KLaSn2O6 in P4/mmm, at 10 GPa
functional: DFT (r2SCAN)
volume: 12.7 Å³/atom

CuAu-ordered CuInS2, +2% uniaxial strain along [100]
functional: DFT (PBEsol)
remark: without LO-TO splitting
highest zone-center phonon frequency: 299 cm-1
expt.: unstrained CuInS2 (I-42d): highest zone-centre phonon = 328 cm⁻¹ (infrared spectroscopy)

intermetallic Ti2RuCu in P4mm, no. 99
functional: PET-OMat-S (machine-learned potential)
lowest optical phonon at the zone centre (negative if imaginary): 141.3 cm⁻¹

cadmium tin oxide (CdSnO3) in Pnma, no. 62, +2.25% uniaxial strain along [010], other dimensions held
functional: DFT (PBE)
hole mass (harmonic mean over directions): 2.361 m_e
energy relative to the unstrained cell: 4.171 meV/atom
uniaxial stress, positive in tension: 4.942 GPa

HgZnS2 in Cm, +0.8% biaxial strain in the (001) plane
functional: DFT (r2SCAN)
hole mass (harmonic mean over directions): 0.272 m_e
energy relative to the unstrained cell: 0.696 meV/atom
mean in-plane stress, positive in tension: 0.651 GPa

lithium cobalt chloride (Li2CoCl4) in Cmmm, no. 65
functional: r²SCANh
net magnetic moment: 0.43 μB/atom
expt.: saturation moment per atom = 0.34 μB (powder, in a saturating field, 2.5 K, SQUID magnetisation at 70 kOe)

iron rhodium oxide (FeRhO4), free-standing 2D crystal, on the lattice of FeCoO4
functional: DFT (PBE)
density of states within about 0.2 eV of the Fermi level: 0.586 states/eV per atom
spin polarisation near the Fermi level: -54.49 %
largest spin moment on one atom: 2.021 μB

cadmium zinc telluride (Cd2ZnTe3) in Cm, no. 8, -0.5% uniaxial strain along [001]
functional: mBJ
hole mass (harmonic mean over directions): 0.322 m_e

In4TeSe2S in P3m1, no. 156
functional: PBE+D3(BJ)
lattice constant a: 4.057 Å
lattice constant c: 16.71 Å
density: 5.415 g/cm³
mean distance to the nearest neighbour: 2.673 Å

Ta3N5 in Cmcm, -3% biaxial strain in the (001) plane
functional: PET-MAD-S 1.6+D3(BJ) (machine-learned potential)
energy relative to the unstrained cell: 34.74 meV/atom
mean in-plane stress, positive in tension: -15.10 GPa

SbBN2 in P3m1, no. 156, at 4 GPa
functional: DFT (PBEsol)
volume: 10.2 Å³/atom

Al5GaAs4Sb2 in P1, no. 1, +1% biaxial strain in the (100) plane
functional: DFT (PBE)
longest distance from As to its first shell of neighbours: 2.546 Å
strain normal to the (100) plane: -0.547 %

Sr2PtTeO6 in I4/m
functional: DFT (r2SCAN)
remark: doubtful: it includes the strain energy of another functional's geometry
formation energy: -1.80 eV/atom

CrNbO4 in Cmmm
functional: DFT (PBE)
density of states within about 0.2 eV of the Fermi level: 0.152 states/eV per atom
spin polarisation near the Fermi level: 94.15 %
largest spin moment on one atom: 2.735 μB

24R-SiC in R3m, at 3 GPa
functional: Vashishta (force field)
volume: 10.2 Å³/atom
expt.: SiC (24-layer polytype, R3m) at ambient pressure: volume = 10.37 Å³/atom (diffraction)

TiCo6Ge4Si2 in P-6m2
functional: DFT (r2SCAN)
volume: 12.2 Å³/atom